compound, space group, case, theory, remark, result, expt.
orthorhombic Sb2Se3, "Pnma, #62", -1% (010) biaxial strain, HSE06+D3, -, volume per atom 27.2 Å³/atom, unstrained Sb2Se3 (Pnma): volume 26.92 Å³/atom (diffraction)
NiAs-type ScTe, "P63/mmc, #194", +2% (11-20) biaxial strain, HSE, -, calculated band gap Eg 0.00 eV, -
ordered Cd0.5Hg0.5Se, "P-4m2, #115", P = 8 GPa, PET-OMAD-S (machine-learned potential), -, wavenumber of the lowest-lying optical phonon at the Brillouin zone centre (negative if imaginary) -31.57 cm^-1, -
BaSr2CaTe4, "P2/m, #10", -, rev-vdW-DF2, -, bulk modulus B 37 GPa, -
ScKTe2, "R3m, #160", -, mBEEF, -, volume per atom 36.5 Å³/atom, -
Ba2SnS4, "Ama2, #40", -, PBEsol+D3, -, electron effective mass 0.43 m₀, -
monoclinic wolframite-type CuWO4, -, -, HISS, not the ground state, largest local magnetic moment (spin contribution) 0.820 μB, "CuWO4 (triclinic cuproscheelite, P-1): ordered moment 0.67 μB (for Cu)"
AlVO4, F-43m, -, GGA-PBEsol, -, electron effective mass 3.31 m₀, -
ordered Mg0.5Cd0.5O, "R-3m, #166", +2% (0001) biaxial strain, HSE, -, calculated band gap Eg 2.75 eV, -
TaNb2N3, "P31m, #157", -, GGA-PBEsol, -, volume per atom 12.8 Å³/atom, -
AuAlSe2, "I-42d, #122", -, r²SCAN, doubtful, average ε∞ 8.403; isotropically averaged refractive index n(λ → ∞) 2.899, -
CuAu-type CuInSe2, -, "(001) biaxial strain, ε∥ = +3%, ε⊥ = 0", r²SCAN, -, mean nearest-neighbour distance 2.527 Å; minimum distance from Se to its nearest neighbors 2.481 Å; maximum first-shell Se–neighbour separation r_max 2.666 Å, -
AgZrZnSn, Pmmm, on the lattice of MgZrZnSn, GGA-PBEsol, -, "density of electronic states g(E) within roughly 0.2 eV on either side of the Fermi level 0.357 states/eV per atom; average Fermi velocity 6.222 10⁵ m/s; polarization-averaged intraband plasma energy 4.647 eV; product of resistivity and electron mean free path, averaged over directions 15.88 10⁻¹⁶ Ω m²", -
Mo2RuAl, "Immm, #71", -, HSE, without LO-TO splitting, highest phonon wavenumber at q = 0 (without LO–TO splitting) 350 cm^-1, -
La4N3, "I4/mmm, #139", -, HSE, -, density of electronic states g(E) within roughly 0.2 eV on either side of the Fermi level 0.318 states/eV per atom, -
Mg2HfPt3, P4/mmm, -, optB86b-vdW, doubtful: it includes the strain energy of another functional's geometry, E_f -0.93 eV per atom, -